Calculated properties

LiNaGe4O9 [Pca2_1]; DFT-HSE06; theoretical band gap 4.81 eV
intermetallic Ag3Cd [P4/mmm]; DFT-r2SCAN; ΔE_f -0.03 eV/atom
Sr3Bi4Cu2O12 (strontium bismuth copper oxide) [P1], no spin; DFT-r2SCAN; D_calc 7.47 g/cc; cohesive energy E_c 4.28 eV/atom
BaCu2O2 (barium copper oxide) [I4_1/amd]; DFT-r2SCAN; elongation of the equilibrium morphology 1.04; equilibrium crystal shape (ECS) flatness 1; Wulff area fraction of the main facet family 36 %; area-weighted mean surface energy from the Wulff construction 0.71 J m-2; formation energy at a particle size of 5 nm -1.402 eV/atom; Wadell sphericity of the Wulff polyhedron 0.94
CdZn2Te3 (cadmium zinc telluride) [Imm2]; DD-RSH-CAM with spin-orbit coupling; theoretical band gap 2.06 eV
Ni2HfSi (nickel hafnium silicide) [P6_3/mmc], (0001) surface plane; DFT-r2SCAN; r2SCAN-calculated energy of nondissociative adsorption of H2O -1.10 eV
AgInW2O8 [P2/c]; DFT-HSE06; average volume per atom 12.8 Å³/atom [expt.: volume = 12.95 Å³/atom (diffraction)]
paraelectric lithium niobate; DFT-HSE06; theoretical min. direct gap 4.05 eV; theoretical E_g^SOC 3.94 eV [expt.: LiNbO3 (R3c): smallest direct gap = 4.0 eV (single crystal, 298 K, direct transition); LiNbO3 (trigonal, R3c): band gap = 4.2 eV (single crystal)]
beta-gallium oxide; DFT-HSE06; theoretical min. direct gap 4.20 eV [expt.: smallest direct gap = 4.9 eV (β, ARPES)]
Ni2HfGa [Fm-3m], (111) surface, no spin; r²SCAN+rVV10; surface energy σ 2.39 J m-2
RbZn4As3 (rubidium zinc arsenide) [P4/mmm], (102) surface plane; the study of adsorption in HSE06+D4 (starting from r²SCAN's structures) (remark: at this coverage); adsorption energy of hydrogen from HSE06 with the D4 dispersion correction 0.916 eV
HfTiN (hafnium titanium nitride) [P-3m1]; DFT-r2SCAN; average volume per atom 14.0 Å³/atom
LiPdSi (lithium palladium silicide) [P6_3/mmc]; DFT-r2SCAN; average volume per atom 13.6 Å³/atom
La2Mo3O12 [C2/c]; DFT-r2SCAN; magnetization M 0.00 μB/atom
CuTe2I [P2_1/c]; an optimally tuned hybrid with spin-orbit coupling; theoretical band gap 1.45 eV [expt.: optical gap = 1.2 eV (single crystal, 298 K, spectral reflectance)]
brannerite-type cobalt metavanadate; DFT-HSE06; theoretical min. direct gap 3.03 eV
Hf3Ge2 (hafnium germanide) [P4/mbm], (211) surface plane; the study of adsorption in HSE06 (starting from r²SCAN's structures); HSE06 adsorption energy of CO -2.476 eV
La4Sb3 (lanthanum antimonide) [I-43d]; DFT-r2SCAN; shear elastic modulus 28 GPa; modulus of elasticity 73 GPa
Ho2Te5 (holmium telluride) [Cmcm]; rev-vdW-DF2 (remark: 4f moments left out); magnetization M 0.00 μB/atom
Na4NpO5 (sodium neptunium oxide) [I4/m], neutral vacancy on the O sublattice (VO), O-rich; r²SCAN+U; E_f 4.36 eV
Bi16O40CS7 [P1]; DFT-HSE06; ΔE_f -1.21 eV/atom
KHo2CuSe4 [Cmcm]; DFT-HSE06 (remark: 4f levels left out); theoretical min. direct gap 1.94 eV; theoretical E_g^SOC 1.69 eV
MoMnB2 (molybdenum manganese boride) [Pmmn]; DFT-r2SCAN; shear elastic modulus 204 GPa; modulus of elasticity 489 GPa
Nb (niobium), (110) surface plane, sites: 1; RPA, on RPBE's structures; RPA adsorption energy of F -1.85 eV
Sc2O3 [R-3c]; a search for hops corrected in HSE06 (with a learned potential, which alone relaxed some or all structures); HSE06 hybrid-functional 3D percolation barrier for oxygen vacancy hopping 1.00 eV
CuAu-type In0.5Ga0.5P, Ti replacing In (TiIn); r²SCAN, against HSE06's band edges; position of the defect's donor level below E_CBM 1.04 eV; acceptor energy level E_A measured from the top of the valence band 1.57 eV; ionization energy of the deepest defect level, measured from the nearer band edge 0.71 eV
AgZn2GaSe4 (silver zinc gallium selenide) [I-42m]; an optimally tuned hybrid with spin-orbit coupling; theoretical band gap 2.19 eV
ZnIn2SnAs4 [I-42m], (102) surface; r²SCAN+rVV10; surface energy σ 0.75 J m-2
SrTh2As3 (strontium thorium arsenide) [Immm]; r²SCAN+rVV10; shear elastic modulus 49 GPa; modulus of elasticity 122 GPa
PbSe2 (lead diselenide) [I4/mcm]; RPBE (remark: relaxed again to a volume 8% larger than its try's); E_ad of O using RPBE 1.94 eV; RPBE adsorption energy of CO -0.04 eV; RPBE adsorption energy of O relative to that of CO 1.98 eV
(111) PbAgTlAs2S5 surface [P-1]; DFT-r2SCAN; r2SCAN-calculated energy of nondissociative adsorption of N2 -0.07 eV
(110) intermetallic MgZr2Cu surface [P4mm]; DFT-r2SCAN; surface energy σ 1.59 J m-2